How well do first-principles methods describe verneite (Na2Ca3Al2F14)?

Density
- calculated, r2SCAN+rVV10: 3.09 g/cm³
- calculated, r²SCAN: 3.04 g/cm³
- calculated, r2SCAN0: 3.08 g/cm³
- experiment: 2.974 g/cm³ (verneite, from unit cell and empirical formula of natural sample, X-ray density)

Volume
- calculated, r²SCAN: 12.63 Å³/atom
- calculated, r2SCAN+rVV10: 12.44 Å³/atom
- calculated, r2SCAN0: 12.47 Å³/atom
- experiment: 12.85 Å³/atom (diffraction)